Crystal & Symmetry & Case & Theory & Remark & Result & experiment \\
\hline
W3MoTe3Se5 & Pm & - & r²SCAN & doubtful: it includes the strain energy of another functional's geometry & formation energy from the elements -0.41 eV atom⁻¹ & - \\
MgZnO2 & P4/mmm & neutral Mg-on-Zn antisite, under -0.75% of biaxial strain in the (001) plane, 32-atom cell, from the pure elements & optB88-vdW & - & formation energy -3.15 eV & - \\
CoNiGeSi (110) surface & #25 & 8.9 Å film & PBE & doubtful: it includes the strain energy of another functional's geometry & E_surf 0.94 J/m^2 & - \\
zinc silicon nitride & #156 & - & optB88-vdW & - & C13 73.79 GPa; C33 374.7 GPa; C44 69.72 GPa & - \\
rock-salt zirconium(III) nitride (110) surface & #225 & 6.5 Å film & PBEsol & - & N(E) within ~0.2 eV of E_F 0.487 states/eV per atom & - \\
Hf2TiCN2 & P3m1 & F substituting for C, 1 in 4 & r²SCAN & - & cell length a 3.185 angstrom; cell parameter along the c axis 7.694 angstrom; mean dopant-site bond length (CN = 6) 2.379 angstrom; relative change in volume per atom 0.641 % & - \\
In2Ga2SbP3 & Cmm2 & - & PBE0 & - & calculated band-gap energy 1.50 eV & - \\
Ga2PSb & #160 & neutral Sb self-interstitial, 28-atom cell & LDA & - & N(E) within ~0.4 eV of E_F 0.130 states/eV per atom & - \\
beta-trisilicon tetranitride & - & Ga-for-Si substitution, 1 in 12 & PBE+D3(BJ) & doubtful: the moment doesn't fit the electron count, so bands are partly filled on this k-mesh & total spin moment per cell 0.693 μB; maximum site-projected spin moment 0.074 μB & - \\
MoVS2Te2 & #156 & neutral vanadium-on-Mo antisite, 24-atom cell & r2SCAN+D3(BJ) & - & N(E) within ~0.4 eV of E_F 0.357 states/eV per atom; DOS spin polarization near E_F -10.63 %; total spin moment per cell 4.073 μB; maximum site-projected spin moment 0.886 μB & - \\
magnesium zinc oxide (Mg2ZnO3) & #156 & - & LDA & - & cell length a 3.239 angstrom; cell parameter along the c axis 15.16 angstrom & - \\
cesium rubidium oxide (CsRbO2) & #44 & neutral O self-interstitial, 32-atom cell & PBEsol & - & displacement d_max of the most displaced host atom 0.823 angstrom & - \\
tungsten molybdenum sulfide (WMoS4) & #59 & 2D form, 2 layers & rev-vdW-DF2 & doubtful & electron band mass 0.79 m₀ & - \\
Ge3N4 & I-43d & - & PBE & - & calculated widest gap in the density of states around E_F 1.790 eV; calculated energy gap between occupied and unoccupied states 1.790 eV & - \\
hcp cobalt metal (10-10) surface & #194 & 10.8 Å film & PBEsol & - & net magnetization 1.66 μB per atom & - \\
alpha-cristobalite silicon(IV) oxide (100) surface & - & 5.1 Å film & LAK & - & calculated E_g^dir 6.382 eV & bulk SiO2 (P42/mnm): optical gap 8.75 eV (single crystal, 290 K, optical absorption threshold) \\